{"formula": "orthorhombic Hf7TiC4N4", "sg": "Pmm2", "case": "neutral point defect V(C) (next to 4 Hf and 2 Ti), supercell of 32 atoms", "xc": "DFT-PBE", "average outward displacement of the defect's nearest neighbors [Å]": 0.106, "maximum displacement of a host atom from its unrelaxed position [Å]": 0.171}
{"formula": "orthorhombic Ga3As2N", "sg": "Cmc21", "xc": "DFT-PBEsol", "ρ [g/cm³]": 5.719, "mean nearest-neighbour (NN) spacing [Å]": 2.130, "lattice parameter a [Å]": 11.18, "unit-cell parameter b [Å]": 6.402, "c-axis length [Å]": 6.055, "average nearest-neighbor distance around As (CN = 4) [Å]": 2.446}
{"formula": "corundum V2O3", "sg": "R-3c", "xc": "DFT (LDA)", "maximum atom-resolved spin moment [μB]": 1.068, "measured": "ordered moment = 1.2 μB (for V)"}
{"formula": "rhombohedral SnGeSSe", "sg": "R3m", "case": "neutral point defect V(Ge), 28-atom simulation cell, with respect to the elemental phases", "xc": "LAK", "remark": "doubtful: it includes the strain energy of another functional's geometry", "E_form [eV]": -0.68}
{"formula": "(1 0 0)-oriented rutile-type IrO2 surface", "case": "9.0 Å slab", "xc": "DFT-PBE", "density of states within about 0.2 eV of the Fermi energy [states/eV per atom]": 0.707}
{"formula": "(0001)-oriented rhombohedral Y2O3 surface", "sg": "R-3c", "case": "12.7 Å slab", "xc": "DFT (LDA)", "remark": "doubtful: it includes the strain energy of another functional's geometry", "surface energy per unit area [J/m^2]": 1.67, "measured": "Y2O3 (cubic, Ia-3): mean surface energy = 1.66 J/m² (surface enthalpy)"}
{"formula": "rock-salt YSb", "sg": "Fm-3m", "case": "(001) surface, 18.3 Å film", "xc": "DFT-PBEsol", "calculated bandgap energy [eV]": 0.00}
{"formula": "orthorhombic FeCoPd2", "sg": "Pmmm", "case": "point defect Ga(Fe), site fraction 1/8", "xc": "DFT-PBE", "energy of substitution [eV]": -1.04}
{"formula": "In5NP2As2", "sg": "R3m", "case": "(11-20) surface, 6.2 Å film", "xc": "RPBE", "remark": "doubtful: it includes the strain energy of another functional's geometry", "surface energy per unit area [J/m^2]": 0.40}
{"formula": "half-Heusler NbFeSb", "case": "neutral point defect V(Nb), 24-atom simulation cell, with respect to the elemental phases", "xc": "PET-OMat-S+D3(BJ) (machine-learned potential)", "E_form [eV]": 3.25}
{"formula": "VNiSi", "sg": "F-43m", "case": "(110) surface, 3.8 Å film", "xc": "DFT-PBEsol", "net magnetic moment μ [μB/atom]": 0.33}
{"formula": "(10-10)-oriented hexagonal AlVC2 surface", "sg": "P63mc", "case": "8.5 Å slab", "xc": "DFT-PBEsol", "surface energy per unit area [J/m^2]": 1.85}
{"formula": "(0 1 0)-oriented monoclinic VMoGe4 surface", "sg": "P21/m", "case": "6.9 Å slab", "xc": "DFT-PBE", "work function [eV]": 4.50}
{"formula": "VCrBr6", "case": "nanosheet", "xc": "DFT-PBEsol", "maximum atom-resolved spin moment [μB]": 2.875}
{"formula": "(0 1 0)-oriented rhombohedral ordered CdSe0.2Te0.8 surface", "sg": "R3m", "case": "9.3 Å slab", "xc": "DFT-PBE", "ionization potential (IP) [eV]": 5.39}
{"formula": "beta-GaS", "sg": "P63/mmc", "xc": "PBE+D3(BJ)", "directional harmonic mean hole mass ⟨1/m_h*⟩⁻¹ [m_0]": 0.389}
{"formula": "CoNiAl2", "sg": "Pmc21", "case": "(010) surface, 9.8 Å film", "xc": "DFT-PBEsol", "work function [eV]": 4.21}
{"formula": "(1 1 0)-oriented 3C-SiC surface", "case": "H-passivated thin film, t = 6.2 Å", "xc": "HSE06@PBE", "ionization potential (IP) [eV]": 5.77}
{"formula": "(1 1 1)-oriented Cu3Au-type TaIr3 surface", "case": "6.8 Å slab", "xc": "DFT (r2SCAN)", "remark": "doubtful: it includes the strain energy of another functional's geometry", "surface energy per unit area [J/m^2]": 2.89}
{"formula": "trigonal ordered CdSe0.5Te0.5", "sg": "P3m1", "case": "point defect Bi(Te), site fraction 1/9", "xc": "DFT-PBEsol", "lattice parameter a [Å]": 4.428, "c-axis length [Å]": 7.364, "⟨d_NN⟩ (dopant site, 4-fold coordination) [Å]": 2.824, "relative change in mean atomic volume [%]": 0.299}
{"formula": "(11-20)-oriented rhombohedral ordered In0.5Al0.5Sb surface", "sg": "R3m", "case": "9.1 Å slab", "xc": "PET-OMAD-S (machine-learned potential)", "surface energy per unit area [J/m^2]": 0.48}
{"formula": "hexagonal WS2", "sg": "P63/mmc", "case": "nanosheet, 3 ML", "xc": "PBE+D3(BJ)", "ionization potential (IP) [eV]": 5.12, "measured": "WS2 (R3m): ionisation energy = 5.74 eV (film, 1 layer)"}
{"formula": "HfZrTi6N8", "sg": "Amm2", "xc": "DFT-PBE", "density of states within about 0.4 eV of the Fermi energy [states/eV per atom]": 0.415, "mixing energy relative to ZrTi3N4 and HfTi3N4 in the Cmmm structure [meV per atom]": -0.286}
{"formula": "hexagonal ZrTi2", "sg": "P-6m2", "case": "point defect Ta(Zr), site fraction 1/12", "xc": "rev-vdW-DF2", "density of states within about 0.4 eV of the Fermi energy [states/eV per atom]": 1.238}